When monoclinic ZnCdHg₃S₂Te₃ (Pm) is calculated with Stillinger-Weber (force field), the volume is 28.7 Å³ per atom.
In the lab, USb (Fm-3m) shows a volume of 29.45 Å³/atom (diffraction). When USb (Fm-3m) is calculated with DFT (LDA), the volume is 27.5 Å³ per atom.